crystal & symmetry & system & functional & mean atomic volume [A^3/atom] & experiment \\
\hline
CaNb2O6 & P42/mnm & -3.6% biaxial strain in the (001) plane & PBEsol & 11.9 & unstrained CaNb2O6 (Pbcn): volume 12.41 Å³/atom (diffraction) \\
hexagonal AlW$_6$SiC$_4$ & P-6m2 & -2% uniaxial strain along [1-100] & MACE-MPA-0 (machine-learned potential) & 11.9 & - \\
TiO$_2$-II & - & -0.5% biaxial strain in the (001) plane & PBEsol & 10.1 & unstrained TiO2 (P42/mnm): volume 10.41 Å³/atom (diffraction) \\
delta-TiN & - & - & AM05 & 9.4 & volume 9.51 Å³/atom (diffraction) \\
orthorhombic TaMnBa$_3$O$_7$ & Aea2 & - & PBE+U & 15.4 & - \\
ScInN2 & C2/m & -2.25% biaxial strain in the (001) plane & PBEsol & 11.6 & - \\
orthorhombic Al$_{12}$WNbTa$_2$ & Pmmm & at 5 GPa & PBEsol & 14.9 & - \\
spinel Mg$_2$SiO$_4$ & - & - & PET-OMAD-S (machine-learned potential) & 9.4 & volume 9.36 Å³/atom (diffraction) \\
orthorhombic Zn$_2$CuAuSi$_2$ & F222 & - & MACE-MPA-0 (machine-learned potential) & 15.7 & - \\
tetragonal SnInAg$_6$ & P4/mmm & -4.5% biaxial strain in the (001) plane & MACE-MPA-0 (machine-learned potential) & 18.7 & - \\
orthorhombic Pr$_2$EuLi$_4$Si$_4$ & Immm & - & PBE+U & 20.7 & - \\
Zn4P2S & P4/mmm & - & PBE & 18.1 & - \\